HSE06 hybrid DFT predicts that a neutral P vacancy (V_P) in In4PAs3 in R-3m, #166 (pure-element reservoirs, 32-atom supercell) (remark: doubtful: it includes the strain energy of another functional's geometry) has a formation energy E_f of -0.1 eV.
BEEF-vdW predicts that In4HgTe3 in P2/c, #13 has a N(E) within ~0.4 eV of E_F of 0.361 states/eV per atom.
r2SCAN meta-GGA gives Zn incorporated on the Cd sublattice (Zn_Cd) (site 4 of 7) in Cd7S6Se in P1, #1 (on 1 of 14 sublattice sites) a substitution energy of -0.2 eV.
DFT-LDA gives Hg incorporated on the Cd sublattice (Hg_Cd) (next to 4 Te) in Mg2Cd2SeTe3 in R3m, #160 (on 1 of 8 sublattice sites) (remark: doubtful: it includes the strain energy of another functional's geometry) a substitution energy of 0.4 eV.
mTASK predicts that AuAlS2 in P4_2/m, #84 has a directionally averaged hole effective mass (harmonic mean) of 0.983 m₀.
HSE06 hybrid DFT gives BaAuSbSe3 in P21/m a N(E) within ~0.4 eV of E_F of 0.084 states/eV per atom.
PET-OMat-S (machine-learned potential) gives the (111) facet of Na2PdH6 in Fm-3m, #225 (16.7-Å-thick slab) a specific surface energy of 0.1 J/m².
DFT (PBEsol) gives P incorporated on the As sublattice (P_As) in chalcopyrite cadmium germanium arsenide (on 1 of 16 sublattice sites) a calculated gap between the highest occupied and lowest unoccupied levels of 0.000 eV.
DFT (PBEsol) predicts that a (100) surface slab of MnCo4Ni4 (film thickness ~11 Å, plane indexed on the ordered lattice, Pt replacing the outermost Ni atoms) has a N(E) within ~0.2 eV of E_F of 1.246 states/eV per atom, a spin polarisation near the Fermi level of -42.78 % and a largest single-site spin moment (m_max) of 3.150 Bohr magnetons.
r2SCAN+rVV10 gives a neutral Sc vacancy (V_Sc) in LaScNi2Sn2 in C2/m, #12 (pure-element reservoirs, 24-atom supercell) a formation energy E_f of 3.3 eV.
r2SCAN meta-GGA gives lanthanum tantalate in Cmc2_1, #36 a volume per atom of 14 Å³/atom. As measured, it has a volume of 13.70 Å³/atom (diffraction).
TM predicts that the (110) surface of BaBiBO4 in C2/m (9.5 Å film) has an electron affinity (EA) of 2.6 eV.
r2SCAN meta-GGA gives Sb incorporated on the Rh sublattice (Sb_Rh) in L12 TaRh3 (on 1 of 24 sublattice sites) a N(E) within ~0.4 eV of E_F of 0.496 states/eV per atom.
DFT-LDA gives Hf incorporated on the Zr sublattice (Hf_Zr) in Zr2Ir2NiCuAl2 in P-4m2, #115 (with 25% hafnium) a N(E) within ~0.4 eV of E_F of 0.627 states/eV per atom.
HSE12 predicts that the (100) facet of Ag3PSe4 in Pmn2_1, #31 (7.8-Å-thick slab) has a calculated E_g^dir of 2.805 eV.
PBEsol+DMFT gives Mn4AlC2As in P-6m2, #187 a highest long-lived on-site d-electron moment in the paramagnetic (PM) phase of 1.270 Bohr magnetons, a max. d-shell μ_inst of 2.240 Bohr magnetons and a quasiparticle mass enhancement of 2.893.
HSE06 hybrid DFT predicts that Cr substituting for Mn in Rb3MnH5 in I4/mcm (1 in 4) (remark: not the ground state; doubtful) has a calculated largest energy gap near the Fermi level of 1.776 eV.
DFT (PBEsol) gives P substituting for N in MnN in I4/mmm (1 in 16) (remark: doubtful) a net magnetic moment of the simulation cell (spin only) of 0.185 Bohr magnetons.
r2SCAN meta-GGA predicts that Li incorporated on the Ag sublattice (Li_Ag) (13-fold site) in BaMg2Ag4Zn in R-3m, #166 (on 1 of 16 sublattice sites) has a N(E) within ~0.4 eV of E_F of 0.422 states/eV per atom.
HSE06 hybrid DFT predicts that Sb substituting for As in SrRh2As2 in I4/mmm (1 in 10) has a N(E) within ~0.4 eV of E_F of 0.424 states/eV per atom.
r2SCAN+SOC predicts that a neutral Pt vacancy (V_Pt) (8-fold site) in MgTi2Pt2CuZn2 in P-4m2, #115 (pure-element reservoirs, 32-atom supercell) has a formation energy E_f of 3.5 eV.
DFT-LDA predicts that the (001) surface of TeSe in P212121 (5.6 Å film) has an ionisation energy of 4.8 eV.
r2SCAN meta-GGA predicts that the (101) surface of Hf2Co2Au in P4/mbm (10.2 Å film) has an E_vac − E_F of 3.7 eV.
r2SCAN meta-GGA predicts that Zr3IrRh2Zn3 in P-62m has a volume per atom of 17 Å³/atom.